Calculated properties

Q: What does PET-OMAD-S (machine-learned potential) give for TaIrCuAl (space group F-43m)?
A: The volume is 14.5 Å³/atom.

Q: What does PET-OMat-S (machine-learned potential) give for CaPd3ZnAl (space group P2/m)?
A: The volume is 18.0 Å³/atom.

Task: estimate the LDA result for AgGa3As2Se2 (space group P-4m2) (under biaxial strain of +2.4% in the (110) plane).
Answer: volume 23.5 Å³/atom

Task: estimate the WC result for Ga2STe2 (space group Imm2).
Answer: volume 28.4 Å³/atom

Task: estimate the r2SCAN+D4 result for ordered Ga0.6Al0.4Bi (space group C2).
Answer: volume 31.8 Å³/atom

Task: estimate the GAM result for Cs2AgSb (space group Cmcm).
Answer: volume 47.6 Å³/atom

Task: estimate the r2SCAN result for Y3Bi5O4 (space group C2).
Answer: volume 24.7 Å³/atom

Q: What does PBEsol give for Sc2S (space group P6_3/mmc)?
A: The volume is 20.1 Å³/atom.

Task: estimate the OFR2 result for AgCd2InSe4 (space group I-42m).
Answer: volume 27.8 Å³/atom

Q: What does r2SCAN+SOC give for TiTaCu2 (space group P-6m2)?
A: The volume is 14.8 Å³/atom.

Q: What does PET-OMAD-S+D3(BJ) (machine-learned potential) give for MgHg6Se5Te2 (space group R3m) (under biaxial strain of -0.8% in the (0001) plane)?
A: The volume is 28.9 Å³/atom.

Task: estimate the LDA result for Ba2SrO3 (space group Cmcm) (at p = 4.5 GPa).
Answer: volume 17.5 Å³/atom

Task: estimate the r2SCAN result for Zn3BiI3 (space group Pm).
Answer: volume 35.7 Å³/atom

Q: What does TPSS give for CdYAsSe (space group R3m)?
A: The volume is 32.1 Å³/atom.

As measured, BaCdO2 (Pnma) has a volume of 16.86 Å³/atom (diffraction).
Q: What does MACE-MPA-0 (machine-learned potential) give for BaCdO2 (space group Pnma)?
A: The volume is 17.8 Å³/atom.

Q: What does r2SCAN+D4 give for Al2S2Se (space group I4_1md)?
A: The volume is 24.1 Å³/atom.

Task: estimate the PBEsol result for Ta2VN3 (space group P-62c).
Answer: volume 10.5 Å³/atom

Task: estimate the HSE06 result for HfZrMoCu (space group F-43m).
Answer: volume 17.7 Å³/atom

In experiments on ZrAu2In (Fm-3m), the volume is 19.05 Å³/atom (diffraction).
Q: What does HISS give for Heusler ZrAu2In?
A: The volume is 19.2 Å³/atom.

Q: What does PBEsol give for K4H4TeS3 (space group P1)?
A: The volume is 22.4 Å³/atom.

Task: estimate the PET-MAD-S 1.6 (machine-learned potential) result for NbW3Ru2C3 (space group P3m1).
Answer: volume 12.5 Å³/atom

Q: What does r2SCAN give for Cs4Pt2S2TeSe (space group Cm)?
A: The volume is 32.5 Å³/atom.

Task: estimate the r2SCAN+D3(BJ)-ATM result for Ca2NI (space group P63/mmc) (+2% biaxial strain in the (10-10) plane).
Answer: volume 23.1 Å³/atom

Q: What does r2SCAN give for Ca2Rh6GaSnGe2 (space group P-6m2)?
A: The volume is 17.8 Å³/atom.